{"formula": "Cd4S3Se", "sg": "R-3m", "xc": "DFT (PBEsol)", "lattice constant a [Å]": 3.854, "lattice constant c [Å]": 37.87}
{"formula": "InSe", "sg": "Pnnm", "xc": "DFT (PBEsol)", "lattice constant a [Å]": 4.461, "lattice constant b [Å]": 11.08, "lattice constant c [Å]": 4.128}
{"formula": "strontianite (SrCO3)", "sg": "Pnma", "lab value": "a = 5.997, b = 5.09, c = 8.358 Å (diffraction, on the paper's own axes), density = 3.7 g/cm³ (strontianite)", "xc": "DFT (PBEsol)", "lattice constant a [Å]": 5.951, "lattice constant b [Å]": 5.103, "lattice constant c [Å]": 8.414, "density [g/cm³]": 3.838, "mean distance to the nearest neighbour [Å]": 1.546, "shortest distance between two atoms [Å]": 1.294}
{"formula": "Zr3HfCN3", "sg": "R3m", "xc": "DFT (r2SCAN)", "lattice constant a [Å]": 3.253, "lattice constant c [Å]": 31.93}
{"formula": "Sb4Se3Te3", "sg": "P-1", "case": "Si replacing Sb (site 2 of 2), on 1 of 12 sublattice sites", "xc": "rev-vdW-DF2", "lattice constant a [Å]": 4.153, "lattice constant b [Å]": 7.174, "lattice constant c [Å]": 10.19, "mean distance from the doped site to its 6 nearest neighbours [Å]": 2.856, "change in volume per atom [%]": -1.514}
{"formula": "AlGa4As5", "sg": "Cm", "xc": "DFT (LDA)", "lattice constant a [Å]": 13.21, "lattice constant b [Å]": 3.986, "lattice constant c [Å]": 9.755, "density [g/cm³]": 5.057, "mean distance to the nearest neighbour [Å]": 2.438, "β of the conventional cell [°]": 119.5}
{"formula": "Pt2Ga3", "sg": "P-3m1", "case": "Sn substituting for Ga (11-fold site), 5.56% Sn", "xc": "DFT (PBEsol)", "lattice constant a [Å]": 4.261, "lattice constant c [Å]": 5.271, "mean distance from the doped site to its 11 nearest neighbours [Å]": 2.906, "change in volume per atom [%]": 1.403}
{"formula": "calcite-type AlBO3", "case": "Si replacing Al, on 1 of 8 sublattice sites", "xc": "DFT (r2SCAN)", "lattice constant a [Å]": 4.480, "lattice constant c [Å]": 13.86, "mean distance from the doped site to its 6 nearest neighbours [Å]": 1.993, "change in volume per atom [%]": 1.444}
{"formula": "TaNb2N3", "sg": "P-6m2", "case": "Se substituting for N (next to 6 Nb), 1 in 12", "xc": "DFT (PBEsol)", "lattice constant a [Å]": 2.979, "lattice constant c [Å]": 8.747, "mean distance from the doped site to its 6 nearest neighbours [Å]": 2.383, "change in volume per atom [%]": 5.201}
{"formula": "Ge3Si3N8", "sg": "Pm", "xc": "DFT (r2SCAN)", "lattice constant a [Å]": 7.810, "lattice constant b [Å]": 2.993, "lattice constant c [Å]": 7.838}
{"formula": "PrHg2Cd", "sg": "Fm-3m", "case": "Al substituting for Hg, 25% Al", "xc": "DFT (PBEsol)", "remark": "not the ground state", "lattice constant a [Å]": 7.149, "mean distance from the doped site to its 8 nearest neighbours [Å]": 3.075, "change in volume per atom [%]": -2.179}
{"formula": "ZnN2O6", "sg": "Pa-3", "case": "Al substituting for Zn, 1 in 4", "xc": "DFT (PBEsol)", "lattice constant a [Å]": 7.399, "mean distance from the doped site to its 6 nearest neighbours [Å]": 1.904, "change in volume per atom [%]": -3.968}
{"formula": "WTaS2Se2", "sg": "P-6m2", "case": "In substituting for Ta, 1 in 4", "xc": "PBE+D3(BJ)", "lattice constant a [Å]": 3.330, "lattice constant c [Å]": 12.33, "mean distance from the doped site to its 6 nearest neighbours [Å]": 2.593, "change in volume per atom [%]": 2.359}
{"formula": "α′-Ag3In", "sg": "Pm-3m", "case": "Ge substituting for In, 1 in 8", "xc": "DFT (PBE)", "lattice constant a [Å]": 4.229, "mean distance from the doped site to its 12 nearest neighbours [Å]": 2.968, "change in volume per atom [%]": -0.319}
{"formula": "Zr2HfN3", "sg": "P-6m2", "case": "W replacing Hf, with 16.7% tungsten", "xc": "DFT (PBEsol)", "lattice constant a [Å]": 3.132, "lattice constant c [Å]": 16.29, "mean distance from the doped site to its 6 nearest neighbours [Å]": 2.207, "change in volume per atom [%]": -0.968}
{"formula": "MoGe2", "case": "(001) slab, approximately 8 Å thick", "xc": "DFT (PBEsol)", "lattice constant a [Å]": 3.297, "mean distance to the nearest neighbour [Å]": 2.649, "height between the outermost atoms [Å]": 6.728}